At the GGA-PBE level, BaGaGeH [No. 156] (remark: doubtful) shows a mean distance to the nearest neighbour of 2.194 Å. According to GGA-PBEsol, CaI2 [No. 58] (+0.8% uniaxial strain along [010]) has a lowest optical phonon at the zone centre (negative if imaginary) of 33.62 cm⁻¹, a mean electronic relative permittivity of 3.984 and a long-wavelength refractive index (mean over directions) of 1.996. Experimentally, unstrained CaI2 (P-3m1) has a refractive index of 1.8 (at 410 nm). According to DFT-LDA, WTiS2Se2 [No. 156] has a density of states within about 0.2 eV of the Fermi level of 0.330 states/eV per atom. According to PBE+U, K3GdAs2S8 [No. 15] has a volume of 29 Å³/atom. Experiment gives K3GdAs2S8 (C2/c) a volume of 27.30 Å³/atom (200 K, diffraction). According to HSE06@PBE, GaAsP2Se6 [P21] has a calculated smallest direct gap of 1.162 eV. According to rev-vdW-DF2, ScGe2GaTe5 [P3m1] has a calculated band gap of 0.0 eV. According to rev-vdW-DF2, NbMoSe4 [No. 187] (-3.6% biaxial strain in the (0001) plane) has a lattice constant a of 3.255 Å, a lattice constant c of 13.10 Å, a density of 6.974 g/cm³, a mean distance to the nearest neighbour of 2.551 Å, a shortest distance from Se to its first shell of neighbours of 2.530 Å and a longest distance from Se to its first shell of neighbours of 2.573 Å. At the PET-OMAD-S (machine-learned potential) level, K3W4O12 [No. 229] shows a lowest optical phonon at the zone centre (negative if imaginary) of 77.40 cm⁻¹.